{"compound": "monoclinic ordered CuAlS1.5Te0.5", "space_group": "No. 5", "system": "+2.25% biaxial strain in the (100) plane, other dimensions held", "method": "PBEsol", "E(ε) − E(0) [meV per atom]": 10.11, "mean in-plane stress σ∥ (positive = tensile) [GPa]": 3.426}
{"compound": "rhombohedral zinc lead fluoride (ZnPbF6)", "space_group": "No. 148", "method": "SOGGA", "lowest zone-centre optic mode frequency (negative when imaginary) [cm^-1]": 111.8}
{"compound": "rhombohedral B4N2PAs", "space_group": "No. 160", "system": "+2.4% uniaxial strain along [11-20]", "method": "PBEsol", "remark": "without LO-TO splitting", "highest Γ-point phonon frequency [cm^-1]": 1070}
{"compound": "Y2Pt3AuAl2", "space_group": "P3m1", "system": "on the lattice of Y2Pt3NiAl2", "method": "LDA", "electronic density of states near the Fermi level (within about 0.2 eV) [states/eV per atom]": 0.503}
{"compound": "monoclinic C3IN", "space_group": "No. 11", "method": "HSE06+D3", "calculated minimum direct band gap [eV]": 4.439}
{"compound": "hexagonal cadmium sulfide", "system": "-2.25% uniaxial strain along [1-100]", "method": "optB86b-vdW", "volume [Å^3/atom]": 25.3, "observed": "unstrained CdS (P63mc): volume = 25.12 Å³/atom (diffraction)"}
{"compound": "MgZr2Sn", "space_group": "I4/mmm", "method": "r2SCAN", "unit-cell edge length a [Å]": 4.363, "c [Å]": 9.109, "calculated density [g/cm3]": 6.235, "average nearest-neighbor distance ⟨dNN⟩ [Å]": 3.085}
{"compound": "rhombohedral silver sodium lanthanum iodide (AgNa2LaI6)", "space_group": "No. 146", "method": "PBEsol", "E_f [eV atom⁻¹]": -1.29}
{"compound": "LaAlSi", "space_group": "P-6m2", "method": "LDA", "remark": "without LO-TO splitting", "highest Γ-point phonon frequency [cm^-1]": 423, "observed": "LaAlSi (body-centered tetragonal, LaPtGe-type, I41md): highest zone-centre phonon = 422 cm⁻¹ (single crystal, 300 K, polarized Raman spectroscopy)"}
{"compound": "orthorhombic gallium oxide (Ga2O3)", "space_group": "No. 60", "method": "r2SCAN", "remark": "without LO-TO splitting", "highest Γ-point phonon frequency [cm^-1]": 736, "observed": "Ga2O3 (C2/m): highest zone-centre phonon = 767 cm⁻¹ (at room temperature, by Raman scattering, on a single crystal)"}
{"compound": "rhombohedral potassium peroxydicarbonate (KCO3)", "space_group": "No. 167", "method": "mTASK", "electronic density of states near the Fermi level (within about 0.2 eV) [states/eV per atom]": 1.109}
{"compound": "Au4Si", "space_group": "I-42m", "system": "-3% uniaxial strain along [110]", "method": "r2SCAN", "unit-cell edge length a [Å]": 5.678, "c [Å]": 5.569, "calculated density [g/cm3]": 15.11, "average nearest-neighbor distance ⟨dNN⟩ [Å]": 2.495, "smallest first-neighbour distance of silicon [Å]": 2.491, "longest center-to-vertex distance in the Si coordination polyhedron [Å]": 2.584}
{"compound": "rhombohedral ordered Cd0.25Hg0.75Te", "space_group": "No. 160", "system": "at 1 GPa", "method": "PBEsol", "lowest zone-centre optic mode frequency (negative when imaginary) [cm^-1]": 17.30}
{"compound": "rhombohedral Rb2FCl", "space_group": "No. 166", "method": "HSE06", "E_f [eV atom⁻¹]": -2.36}
{"compound": "tetragonal Zr-Co-Ni compound Zr8Co3Ni", "space_group": "No. 89", "method": "PET-OMat-S (machine-learned potential)", "Voigt–Reuss–Hill shear modulus [GPa]": 15.96, "isotropic Young's modulus in the Voigt–Reuss–Hill (VRH) scheme [GPa]": 45.57, "largest normal-mode wavenumber at the simulation cell's Brillouin-zone center [cm^-1]": 211.2, "mixing enthalpy with respect to I4/mcm Zr2Co and I4/mcm Zr2Ni [meV per atom]": 2.000, "VRH Poisson's ratio": 0.428, "speed of sound (longitudinal, polycrystalline) [km/s]": 4.188}
{"compound": "scheelite lutetium niobate", "space_group": "No. 88", "method": "HSE06", "calculated minimum direct band gap [eV]": 5.576}
{"compound": "PbNb2O6", "space_group": "C2/m", "method": "HSEsol", "Debye temperature ΘD from the average sound velocity [K]": 377.9}
{"compound": "CoNi3Cu2Sn2", "space_group": "Fmmm", "system": "at 6 GPa", "method": "r2SCAN+SOC", "electronic density of states near the Fermi level (within about 0.2 eV) [states/eV per atom]": 0.405}
{"compound": "Zn2Sn2Bi3As", "space_group": "C2", "method": "r2SCAN", "unit-cell edge length a [Å]": 14.20, "lattice parameter b [Å]": 6.367, "c [Å]": 6.316, "calculated density [g/cm3]": 6.927, "average nearest-neighbor distance ⟨dNN⟩ [Å]": 2.611, "conventional unit-cell parameter β [degrees]": 116.0}
{"compound": "monoclinic ordered ZnSe0.25S0.5Te0.25", "space_group": "No. 8", "method": "N12", "E_f [eV atom⁻¹]": -0.59}
{"compound": "rhombohedral nickel platinum bromide (NiPtBr6)", "space_group": "No. 148", "method": "HSE06", "remark": "not the ground state; without LO-TO splitting", "highest Γ-point phonon frequency [cm^-1]": 224}
{"compound": "monoclinic Sr-Pd-In compound SrPd2In5", "space_group": "No. 12", "system": "on the lattice of SrCu2In5", "method": "r2SCAN", "remark": "without LO-TO splitting", "highest Γ-point phonon frequency [cm^-1]": 225}
{"compound": "tetragonal copper mercury gallium selenide (CuHg2GaSe4)", "space_group": "No. 121", "method": "PET-OMat-S (machine-learned potential)", "volume [Å^3/atom]": 26.4}
{"compound": "monoclinic Hg4At3Br5", "space_group": "No. 8", "method": "r2SCAN+D3(BJ)", "E_f [eV atom⁻¹]": -0.63}
{"compound": "orthorhombic calcium lanthanum silicide (CaLaSi2)", "space_group": "No. 26", "method": "HSE06", "E_f [eV atom⁻¹]": -0.67}
{"compound": "tetragonal SrPbBr2Cl2", "space_group": "No. 115", "method": "MS1", "electron band mass [m_0]": 0.56}
{"compound": "trigonal Ga4N3As", "space_group": "No. 156", "system": "+1.5% biaxial strain in the (10-10) plane", "method": "r2SCAN", "electron-phonon coupling constant λ": 0.247, "electronic mean free path at room temperature [nm]": 22.30}
{"compound": "rhombohedral PbSi6C2Ge5", "space_group": "No. 160", "method": "MACE-MPA-0 (machine-learned potential)", "lowest zone-centre optic mode frequency (negative when imaginary) [cm^-1]": 28.08}
{"compound": "Co2HfSi2", "space_group": "I4/mmm", "system": "+2% biaxial strain in the (110) plane", "method": "WC", "electronic density of states near the Fermi level (within about 0.2 eV) [states/eV per atom]": 0.507}
{"compound": "PbHg4Te5", "space_group": "Imm2", "method": "GW (G0W0 from r2SCAN)", "calculated band gap [eV]": 1.00}
{"compound": "orthorhombic Ti3GeO8", "space_group": "No. 47", "method": "r2SCAN", "volume [Å^3/atom]": 10.2}
{"compound": "HgTe", "space_group": "F-43m", "system": "-0.5% uniaxial strain along [110]", "method": "PET-MAD-S 1.6 (machine-learned potential)", "lattice thermal conductivity at room temperature, averaged over x, y and z [W/mK]": 1.356, "orientation-averaged phonon thermal conductivity at room temperature for isotopically pure material [W/mK]": 1.360, "observed": "unstrained HgTe (F-43m): thermal conductivity = 0.02 W/(cm K)"}